## MgZn2O3 in Cm, [010] axis strained uniaxially by +1%
HSE06@PBE results
calculated Eg (direct): 3.136 eV
experiment: MgZn2O3 (alloy, P63mc): band gap = 3.99 eV (film, optical transmission)

## Li2AgSb in Cmcm
DFT (PBE) results
remark: without LO-TO splitting
highest optical phonon frequency at Γ: 355 cm⁻¹